First-principles data

| formula | symmetry | case | method | remark | atomic volume [Å³/atom] | experiment |
|---|---|---|---|---|---|---|
| Ti2CN | P4/mmm, tetragonal | +1% uniaxial strain along [100] | GFN1-xTB (tight binding) | - | 10 | - |
| Sc3NSe3 | P-62m, hexagonal | - | PBEsol | - | 19 | - |
| Pb2SnTi3O9 | P4/mmm | - | MACE-MPA-0 (machine-learned potential) | - | 12 | - |
| Pd3In | Pm-3m, cubic | - | PBEsol | - | 16 | - |
| ordered Hf0.5Zr0.5SiO4 | I-4, tetragonal | - | LDA | - | 9 | - |
| ordered Cs0.5Li0.5Te | P63/mmc, hexagonal | at 1.5 GPa | optB88-vdW | - | 37 | - |
| ordered InP0.25As0.75 | R3m, rhombohedral | - | GFN1-xTB (tight binding) | - | 28 | - |
| ordered W0.5Mo0.5O2 | Cmmm, orthorhombic | +0.75% uniaxial strain along [010] | r2SCAN | - | 11 | - |
| Ga2AlN2P | P3m1, trigonal | +1.5% biaxial strain in the (0001) plane | PET-MAD-S 1.6 (machine-learned potential) | - | 14 | - |
| ordered Nb0.5Ta0.5 | Cmmm, orthorhombic | - | MACE-MPA-0 (machine-learned potential) | - | 18 | - |
| manganese sulfide (MnS) | Cmc21, orthorhombic | -1% uniaxial strain along [001] | SevenNet-0 (machine-learned potential) | doubtful | 23 | unstrained MnS (F-43m): volume = 21.95 Å³/atom (diffraction) |
| Ir2Co5Ni | C2/m, monoclinic | - | MACE-MPA-0 (machine-learned potential) | - | 12 | - |
| AgNbOH3 | P-1, triclinic | - | PBE | - | 12 | - |
| tungsten trioxide (WO3) | Cmcm, orthorhombic | - | revPBE | - | 15 | WO3 (P21/c): volume = 13.22 Å³/atom (diffraction) |
| NbWS3Te | P3m1 | - | PBE+D3(BJ) | - | 19 | - |
| β-PdCu | - | - | PBE | - | 14 | volume = 13.34 Å³/atom (diffraction) |
| Li2TaVO6 | P4/m | - | MS2 | - | 10 | - |
| TaZr3Si2Ge2 | Pm | - | PBE | - | 18 | - |
| Ga2AlP3 | C222 | - | MACE-MPA-0 (machine-learned potential) | - | 21 | - |
| Nb3Ti2N5 | I4/mmm, tetragonal | - | LAK | - | 11 | - |
| rhombohedral bismuth selenide | - | +2% biaxial strain in the (0001) plane | PET-OMat-S+D3(BJ) (machine-learned potential) | - | 29 | unstrained Bi2Se3 (R-3m): volume = 28.38 Å³/atom (diffraction) |
| Pt4Pd | C2/m, monoclinic | -1% biaxial strain in the (001) plane | PBEsol | - | 15 | - |
| L12 PdCu3 | Pm-3m | +1% biaxial strain in the (111) plane | MEAM (force field) | - | 12 | unstrained PdCu3 (Pm-3m): volume = 12.56 Å³/atom (diffraction) |
| AuAlSn2O6 | Pmm2, orthorhombic | at 5 GPa | PBEsol | - | 12 | - |